Crystal & Symmetry & System & Theory & Remark & Result & experimental value \\
\hline
Zn2Rb2OS2 & #12 & - & hybrid DFT (HSE06) & - & calculated energy band gap 3.50 eV & - \\
V3NbCN3 & #156 & in the NbW3CN3 lattice & DFT (r2SCAN) & doubtful: the average over energy may be far from the value at the Fermi level itself, and can even change the other way & electronic DOS in a window of about ±0.2 eV centered on the Fermi energy 0.532 states/eV per atom & - \\
Au2RhSc & #123 & +1.5% [110] uniaxial strain & MS2 & - & electronic DOS in a window of about ±0.2 eV centered on the Fermi energy 0.142 states/eV per atom; energy relative to the unstrained structure 1.265 meV/atom; uniaxial stress (+ tensile, − compressive) 1.806 GPa & - \\
GaYO2S & #99 & - & DD-r2SCANH & - & calculated minimum vertical band gap 4.159 eV & - \\
Ti2ZrScP2 & #107 & - & DFT (r2SCAN) & - & electronic DOS in a window of about ±0.2 eV centered on the Fermi energy 0.673 states/eV per atom & - \\
SrNiZnAl2 & I4mm & - & optB88-vdW & - & cell volume per atom 19.5 Å³/atom & - \\
Pb5Se4Te & R-3m & - & LAK & doubtful & directionally averaged hole effective mass (harmonic mean) 0.160 m₀ & - \\
NiAs-type NbS & P63/mmc & +3% biaxial strain in the (10-10) plane & HISS & - & calculated energy band gap 0.00 eV & - \\
GaZr2C MAX phase & - & - & DFT (r2SCAN) & - & density ρ 6.449 g/cm3; mean NN distance 2.471 Å; lattice parameter a 3.333 Å; c-axis length 14.14 Å; average of the 3 shortest interatomic distances from the Zr site 2.303 Å & - \\
HfTi3Ge2C6 & P3m1 & - & DFT (r2SCAN) & - & density ρ 5.644 g/cm3; mean NN distance 2.026 Å; lattice parameter a 3.343 Å; c-axis length 16.40 Å; average of the 4 shortest interatomic distances from the Ge site 2.019 Å & - \\
In4N3P & #156 & - & DFT (LDA) & - & electronic DOS in a window of about ±0.2 eV centered on the Fermi energy 0.100 states/eV per atom & - \\
W4Nb2TaMo & #12 & - & r2SCAN+SOC & - & formation enthalpy -0.07 eV per atom & - \\
TiO2 & #33 & -1% [010] uniaxial strain & Buckingham (force field) & - & energy relative to the unstrained structure 0.122 meV/atom; uniaxial stress (+ tensile, − compressive) -0.144 GPa & - \\
ZnCuPt2 & #123 & - & DFT (r2SCAN) & - & cell volume per atom 13.8 Å³/atom & - \\
Mg3STe2 & P-3m1 & +2% biaxial strain in the (10-10) plane & WC & - & calculated minimum vertical band gap 0.948 eV & - \\
ordered Ta1.5Nb2.5Pt & #38 & - & DFT (LDA) & - & calculated energy band gap 0.00 eV & - \\
V2Fe & Cmcm & - & DFT (LDA) & doubtful: it includes the strain energy of another functional's geometry & formation enthalpy -0.20 eV per atom & - \\
Bi2Sb4As3Se3 & #2 & - & DFT (r2SCAN) & - & calculated energy band gap 0.00 eV & - \\
B2 FeSi & - & at 12 GPa & PET-OMAD-S (machine-learned potential) & - & polycrystalline longitudinal sound velocity 8.377 km/s; shear sound speed (polycrystalline) 4.607 km/s; elastic-constant Debye temperature T_D 715.5 K & FeSi (phase not stated) at ambient pressure: Debye temperature 680 K (from elastic constants, calculated from measured elastic constants) \\
LaRu2Si2N & I4/mmm & -3% uniaxial strain along [110] & HSE12s & - & electronic DOS in a window of about ±0.2 eV centered on the Fermi energy 0.173 states/eV per atom; energy relative to the unstrained structure 10.37 meV/atom; uniaxial stress (+ tensile, − compressive) -7.053 GPa & - \\
RhTa3 & #223 & - & optB88-vdW & - & electronic DOS in a window of about ±0.2 eV centered on the Fermi energy 0.531 states/eV per atom & - \\
InKS2 & #119 & - & hybrid DFT (HSE06) & - & calculated energy band gap 2.66 eV & - \\
In2Zr & #70 & - & SCAN & - & formation enthalpy -0.23 eV per atom & In2Zr (I41/amd): formation enthalpy -114.6 kJ/mol (298 K, drop solution calorimetry in liquid aluminium) \\
InSiO3 & #162 & - & DFT (LDA) & - & ε_s 8.0 & - \\
O & P3221 & - & rVV10 & doubtful: it relaxed to a cell whose proportions differ from the given one's by over 8% & cell volume per atom 11.9 Å³/atom & - \\
ordered Sc0.25In0.25Al0.5N & #115 & (001) plane strained biaxially by +1.6% & DFT (r2SCAN) & - & lattice parameter a 3.334 Å; c-axis length 9.165 Å; density ρ 4.398 g/cm3; mean NN distance 1.979 Å; shortest center-to-vertex distance in the In coordination polyhedron 2.149 Å; longest In bond length in the first coordination shell 2.149 Å & - \\
ordered YRu2GeAs0.5P0.5 & #38 & - & hybrid DFT (HSE06) & - & electronic DOS in a window of about ±0.4 eV centered on the Fermi energy 0.276 states/eV per atom; isotropic shear modulus μ (Hill approximation) 92.20 GPa; polycrystalline Young's modulus (Hill) 232.1 GPa; frequency of the highest optical mode at Γ in the computed cell 389.1 cm-1; ν_H 0.259; polycrystalline longitudinal sound velocity 5.875 km/s & - \\
CdO & #216 & at 12 GPa & optB88-vdW & - & calculated energy band gap 0.00 eV & CdO (Fm-3m) at ambient pressure: optical gap 2.3 eV \\
RbCl & #160 & - & DFT (LDA) & - & total energy with respect to the NaCl-type structure 22.55 meV/atom & - \\
ordered AlP0.4Sb0.6 & #160 & - & DFT-PBEsol & - & elastic stiffness constant C13 34.32 GPa; elastic stiffness constant C33 125.7 GPa; elastic stiffness constant C44 29.13 GPa; ν_H 0.273; estimated Vickers hardness (empirical correlation) 5.063 GPa; polycrystalline longitudinal sound velocity 5.411 km/s & - \\
AuNiIrBa & #160 & - & DFT-PBEsol & - & formation enthalpy -0.09 eV per atom & - \\
Cu2CaSiTe4 & #121 & - & DFT (LDA) & - & cell volume per atom 28.4 Å³/atom & - \\